{"formula": "HgAlSbTe", "sg": "R3m", "xc": "PBEsol", "modulus of rigidity (Hill average) [GPa]": 20.66, "Hill-averaged Young's modulus [GPa]": 54.14, "C11 [GPa]": 76.67, "C12 [GPa]": 32.09, "C13 [GPa]": 30.40}
{"formula": "Ag3 Cu1", "sg": "#221", "xc": "EAM (force field)", "modulus of rigidity (Hill average) [GPa]": 38.27, "Hill-averaged Young's modulus [GPa]": 103.7, "C11 [GPa]": 147.0, "C12 [GPa]": 104.6, "C44 [GPa]": 56.81, "ν (Hill average)": 0.354}
{"formula": "C1 N1 Nb1 Ti1", "sg": "#187", "xc": "PET-OMat-S (machine-learned potential)", "modulus of rigidity (Hill average) [GPa]": 137.5, "Hill-averaged Young's modulus [GPa]": 348.3, "C11 [GPa]": 417.2, "C12 [GPa]": 111.5, "C13 [GPa]": 171.3, "C33 [GPa]": 525.9, "expt.": "C1 N1 Nb1 Ti1 (alloy, Fm-3m): Young's modulus 460 GPa (sound velocity)"}
{"formula": "Al1 Co3 V2", "sg": "#123", "xc": "PET-OMat-S (machine-learned potential)", "modulus of rigidity (Hill average) [GPa]": 91.71, "Hill-averaged Young's modulus [GPa]": 235.3, "C11 [GPa]": 260.4, "C12 [GPa]": 146.6, "C13 [GPa]": 130.8, "C33 [GPa]": 289.7}
{"formula": "NbNi5", "sg": "Cmmm", "xc": "MACE-MPA-0 (machine-learned potential)", "modulus of rigidity (Hill average) [GPa]": 95.58, "Hill-averaged Young's modulus [GPa]": 249.1, "ν (Hill average)": 0.303, "longitudinal wave speed cL in a polycrystal [km s⁻¹]": 6.156, "transverse sound velocity vt of the polycrystalline aggregate [km s⁻¹]": 3.273, "θD^el [K]": 475.8}
{"formula": "O2 S1 Sc1 Y1", "sg": "#99", "xc": "PET-OMat-S (machine-learned potential)", "modulus of rigidity (Hill average) [GPa]": 34.80, "Hill-averaged Young's modulus [GPa]": 93.30, "C11 [GPa]": 186.7, "C12 [GPa]": 55.83, "C13 [GPa]": 63.54, "C33 [GPa]": 142.3}
{"formula": "As4 Ga5 P1", "sg": "#44", "xc": "GFN1-xTB (tight binding)", "modulus of rigidity (Hill average) [GPa]": 30.73, "Hill-averaged Young's modulus [GPa]": 78.53, "ν (Hill average)": 0.278, "empirical Vickers hardness estimate [GPa]": 4.640, "longitudinal wave speed cL in a polycrystal [km s⁻¹]": 4.580, "transverse sound velocity vt of the polycrystalline aggregate [km s⁻¹]": 2.540}
{"formula": "ZrRuSi2", "sg": "R-3m", "xc": "PET-OMat-S (machine-learned potential)", "modulus of rigidity (Hill average) [GPa]": 60.17, "Hill-averaged Young's modulus [GPa]": 160.1, "C11 [GPa]": 273.3, "C12 [GPa]": 160.9, "C13 [GPa]": 97.80, "C33 [GPa]": 198.4}
{"formula": "C1 Nb1 V1", "sg": "#122", "xc": "PET-MAD-S 1.6 (machine-learned potential)", "modulus of rigidity (Hill average) [GPa]": 100.3, "Hill-averaged Young's modulus [GPa]": 265.0, "C11 [GPa]": 465.4, "C12 [GPa]": 84.19, "C13 [GPa]": 175.1, "C33 [GPa]": 421.0}
{"formula": "Fe1 Ge1 K2 Te4", "sg": "#121", "xc": "SevenNet-l3i5+D3(BJ) (machine-learned potential)", "modulus of rigidity (Hill average) [GPa]": 9.85, "Hill-averaged Young's modulus [GPa]": 25.51, "C11 [GPa]": 31.27, "C12 [GPa]": 17.35, "C13 [GPa]": 12.49, "C33 [GPa]": 40.08}
{"formula": "Li3BiS4", "sg": "I-42m", "xc": "PET-MAD-S 1.6 (machine-learned potential)", "modulus of rigidity (Hill average) [GPa]": 13.01, "Hill-averaged Young's modulus [GPa]": 34.13, "C11 [GPa]": 38.00, "C12 [GPa]": 25.65, "C13 [GPa]": 25.83, "C33 [GPa]": 41.88}
{"formula": "Al1 Cr1 Ga3", "sg": "#166", "xc": "HSE06", "modulus of rigidity (Hill average) [GPa]": 76.03, "Hill-averaged Young's modulus [GPa]": 182.8, "highest Γ-point phonon frequency of the simulation cell [cm⁻¹]": 424.6, "ν (Hill average)": 0.202, "longitudinal wave speed cL in a polycrystal [km s⁻¹]": 6.118, "transverse sound velocity vt of the polycrystalline aggregate [km s⁻¹]": 3.738}